{"compound": "AgCd2InS4", "space_group": "Cm", "method": "r2SCAN", "ΔH_f [eV/atom]": -0.67}
{"compound": "CsCl-type TiRe", "system": "(2 1 1) face", "method": "r2SCAN", "specific surface energy [J m⁻²]": 3.10}
{"compound": "Ti3NbC4", "space_group": "Cmmm", "system": "face: (2 0 1)", "method": "r²SCAN+rVV10", "E_surf of the energetically most favourable (201) termination [J m⁻²]": 1.93, "electron work function ϕ of the (201) facet in its energetically favoured termination [eV]": 4.08}
{"compound": "SrZrO3", "space_group": "Cmcm", "method": "r2SCAN", "ρ [g/cc]": 5.41, "decomposition energy ΔE_d (compound minus competing phases) [meV per atom]": 7, "cohesive energy [eV/atom]": 6.79, "experiment": "SrZrO3 (Pnma): density = 5.48 g/cm³"}
{"compound": "ZnNiSi2O6", "space_group": "C2/c", "method": "r²SCAN+U", "theoretical band gap [eV]": 4.16}
{"compound": "LaMoO5", "space_group": "P2_1/c", "system": "(1 0 0) face", "method": "r2SCAN", "specific surface energy [J m⁻²]": 0.46}
{"compound": "ScCr6Ge6", "space_group": "Amm2", "method": "r2SCAN", "atomic volume [Å³/atom]": 15.2}
{"compound": "In11Mo12SbO48", "space_group": "C2/m", "method": "r²SCAN+U", "ρ [g/cc]": 6.33, "decomposition energy ΔE_d (compound minus competing phases) [meV per atom]": 17}
{"compound": "ordered Cd0.25Zn0.75S", "space_group": "P-43m", "system": "interstitial Al atom", "method": "the study of a defect (r²SCAN, against HSE06's band edges)", "E_form (mid-gap Fermi level, growth conditions favoring the defect) [eV]": 2.34, "interstitial formation energy at mid-gap (elemental reference) [eV]": 1.52}
{"compound": "Ta2NbRu3", "space_group": "Pmma", "system": "(2 1 1) face", "method": "r2SCAN", "specific surface energy [J m⁻²]": 2.37}
{"compound": "Rb2LiVO4", "space_group": "Cmc2_1", "method": "r2SCAN", "total (electronic + ionic) dielectric constant ε_0 for screening of a point charge": 7.4}
{"compound": "BiScO4", "space_group": "P2/c", "method": "r²SCAN+rVV10", "atomic volume [Å³/atom]": 12.5}
{"compound": "Li2CaAu3", "space_group": "P6_3/mmc", "system": "(11-22) face", "method": "r2SCAN", "work function φ [eV]": 3.38}
{"compound": "Cu2MnSnTe4", "space_group": "I-42m", "system": "(0 0 1) face", "method": "r2SCAN", "DFT-r2SCAN adsorption energy of atomic hydrogen [eV]": 0.40, "DFT-r2SCAN adsorption energy of atomic nitrogen [eV]": 1.97, "r2SCAN-calculated ΔΔE_ads(H − N) [eV]": -1.57}
{"compound": "Zn15CoW8O32", "space_group": "P1", "method": "r²SCAN+U", "ρ [g/cc]": 6.70, "decomposition energy ΔE_d (compound minus competing phases) [meV per atom]": 152}
{"compound": "Mg3Se2S", "space_group": "Cc", "method": "r2SCAN", "atomic volume [Å³/atom]": 25.0}
{"compound": "ottemannite Sn2S3", "method": "an optimally tuned hybrid with spin-orbit coupling", "theoretical band gap [eV]": 1.34, "experiment": "band gap = 1.15 eV (powder, optical measurement)"}
{"compound": "double perovskite CaMnTi2O6", "space_group": "P4_2mc", "method": "r²SCAN+U", "ΔH_f [eV/atom]": -3.13}
{"compound": "CaIn3", "space_group": "P6_3/mmc", "method": "r²SCAN+rVV10", "ΔH_f [eV/atom]": -0.41}
{"compound": "Ag2MgGeSe4", "space_group": "Pc", "method": "HSE06", "theoretical smallest valence-to-conduction band separation at the same k-point [eV]": 1.73, "theoretical fundamental gap including spin–orbit effects [eV]": 1.65}
{"compound": "CuGa5Se8", "space_group": "C2", "method": "r²SCAN+rVV10", "shear elastic modulus [GPa]": 29, "modulus of elasticity in tension [GPa]": 73}
{"compound": "NaCaBN2", "space_group": "Pnma", "method": "r2SCAN", "ρ [g/cc]": 2.33, "decomposition energy ΔE_d (compound minus competing phases) [meV per atom]": -4, "cohesive energy [eV/atom]": 4.88}
{"compound": "PbSb4Te7", "space_group": "P-3m1", "method": "the study of doping limits (r²SCAN+rVV10, against HSE06's band edges)", "n-type doping limit below the CBM [eV]": 0.383, "lowest Fermi level attainable by p-type doping, referenced to the VBM [eV]": -0.12}
{"compound": "BaIn4", "space_group": "I4/mmm", "method": "r²SCAN+rVV10", "ΔH_f [eV/atom]": -0.52}
{"compound": "Li2CuW2O8", "space_group": "P-1", "method": "r²SCAN+U", "shear elastic modulus [GPa]": 54, "modulus of elasticity in tension [GPa]": 135}
{"compound": "HfSeS", "space_group": "P3m1", "method": "r²SCAN+D4", "shear elastic modulus [GPa]": 23, "modulus of elasticity in tension [GPa]": 56}
{"compound": "Zr10ReSb5", "space_group": "I422", "system": "(100) surface", "method": "RPBE", "remark": "on (100), next to Zr", "ΔE‡(N2* dissociation, RPBE) [eV]": 0.94, "RPBE dissociative adsorption energy of N2 (adjacent fragments) [eV]": -4.74, "N2 dissociation TS energy (RPBE) [eV]": -1.772}
{"compound": "Hf4ZrC4", "space_group": "I4/m", "system": "(0 0 1) face", "method": "the study of adsorption in HSE06+D4 (starting from r²SCAN's structures)", "energy of adsorption of CO from the D4-corrected HSE06 hybrid functional [eV]": -3.37}
{"compound": "D0a MoNi3", "method": "r2SCAN", "atomic volume [Å³/atom]": 11.5, "experiment": "volume = 11.90 Å³/atom (diffraction)"}
{"compound": "Er2Ir2In", "space_group": "P4/mbm", "system": "elements: metals", "method": "r2SCAN", "formation energy of the most stable exchange antisite pair [eV]": 1.12}
{"compound": "CuPt-ordered InSb0.5As0.5", "system": "(01-18) face", "method": "r²SCAN+rVV10", "specific surface energy [J m⁻²]": 0.59}
{"compound": "sodalite-type Ca4Al6O13", "method": "HSE06", "theoretical smallest valence-to-conduction band separation at the same k-point [eV]": 5.58}